Computed values

3C-SiC (space group No. 216), -0.8% [110] uniaxial strain by PBE+D3(BJ) => atomic volume 10.2 Å3/atom [measured: unstrained SiC (F-43m): volume 10.35 Å³/atom (diffraction)]
Ga2AlP2As (space group No. 8) by PBEsol => atomic volume 21.0 Å3/atom
NiAgCu2 (space group No. 123) by PBEsol => direction-averaged ρλ 8.936 10⁻¹⁶ Ω m², bulk resistivity × MFP, basal plane 9.259 10⁻¹⁶ Ω m², ρ × λ parallel to the c axis 8.353 10⁻¹⁶ Ω m², VRH Poisson's ratio 0.352, longitudinal acoustic velocity (polycrystalline average) 4.923 km s⁻¹, polycrystalline transverse sound velocity 2.352 km s⁻¹
3R-CuRhO2 by PBEsol => frequency of the lowest Γ-point optical mode (negative values denote imaginary frequencies) 135.9 1/cm
TiRu3Al2 (space group No. 164) by optB88-vdW => atomic volume 14.1 Å3/atom
rock-salt YS (space group Fm-3m) by PBEsol => D(E) averaged from about 0.4 eV below to about 0.4 eV above E_F 0.415 states/eV per atom, Hill-averaged shear modulus G_H 47.59 GPa, modulus of elasticity (Hill average) 124.0 GPa, elastic constant C11 265.3 GPa, elastic constant C12 24.24 GPa, elastic constant C44 22.57 GPa [measured: shear modulus 48.9 GPa (from the elastic constants, on a single crystal), Young's modulus 125.5 GPa (single crystal, isotropic average of ultrasonic single-crystal elastic constants), C11 250 GPa, C12 20 GPa, C44 30 GPa]
ZnTe, under biaxial strain of +1% in the (111) plane by WC => theoretical E_gap 1.07 eV [measured: unstrained ZnTe (F-43m): band gap 2.3 eV (300 K)]
WGeSi (space group No. 43) by SCAN => D(E) averaged from about 0.2 eV below to about 0.2 eV above E_F 0.348 states/eV per atom